Calculated properties

ordered NiGa0.75Al0.25 (No. 8), no spin; r2SCAN meta-GGA; atomic volume: 13.2 A^3/atom
Li3Ca2Ni3N3 (No. 189); r2SCAN meta-GGA; atomic volume: 14.6 A^3/atom
tetragonal double perovskite barium yttrium tantalate; r2SCAN meta-GGA; atomic volume: 15.1 A^3/atom
Sc3SnB (No. 221); r2SCAN meta-GGA; atomic volume: 20.1 A^3/atom; vs experimental value: volume 19.10 Å³/atom (diffraction)
NaZn2GaTe4 (No. 121); r²SCAN+rVV10; atomic volume: 30.7 A^3/atom
Ge2Sb2Se5 (No. 164); rev-vdW-DF2; atomic volume: 25.1 A^3/atom
Si2Te (Pmmn); r²SCAN+rVV10; atomic volume: 25.1 A^3/atom
ordered In0.75Ga0.25Te (No. 121); r²SCAN+rVV10; atomic volume: 31.0 A^3/atom
spinel cobalt(II) chromite; r²SCAN+U; atomic volume: 10.4 A^3/atom; vs experimental value: volume 10.34 Å³/atom (diffraction)
scandium thiophosphate (No. 82); r²SCAN+rVV10; atomic volume: 23.1 A^3/atom
KZrS2F (No. 11); r²SCAN+rVV10; atomic volume: 22.7 A^3/atom
SrMo2TeO9 (No. 4); r2SCAN meta-GGA; atomic volume: 13.8 A^3/atom
NbBO4 (I41/amd); r²SCAN+rVV10; atomic volume: 8.8 A^3/atom; vs experimental value: volume 8.81 Å³/atom (diffraction)
YMoC2 (No. 62); r2SCAN meta-GGA; atomic volume: 13.0 A^3/atom
nickel(II) niobate (No. 136); r2SCAN meta-GGA; atomic volume: 11.3 A^3/atom; vs experimental value: NiNb2O6 (Pbcn): volume 11.16 Å³/atom (diffraction)
LaPu2O6 (P-3m1); r2SCAN meta-GGA; atomic volume: 13.6 A^3/atom
Cr3SeI4Cl3 (P3m1); r²SCAN+rVV10; atomic volume: 28.3 A^3/atom
MnBe2 (P63/mmc); r2SCAN meta-GGA; atomic volume: 9.3 A^3/atom
Ti3VSe6 (R-3); r2SCAN meta-GGA; atomic volume: 20.6 A^3/atom
PrAsTe (No. 62); HSE06 hybrid DFT; atomic volume: 27.6 A^3/atom; vs experimental value: volume 26.90 Å³/atom (153 K, diffraction)
BaLu2Te4 (No. 62); DFT (PBEsol); atomic volume: 33.0 A^3/atom; vs experimental value: volume 33.78 Å³/atom (293 K, diffraction)
ScMnRh2 (No. 123); r2SCAN meta-GGA; atomic volume: 15.2 A^3/atom
ZrMn6Si6 (No. 191); r2SCAN meta-GGA; atomic volume: 13.0 A^3/atom
Na2Sr(SO4)2 (No. 166); r2SCAN meta-GGA; atomic volume: 12.2 A^3/atom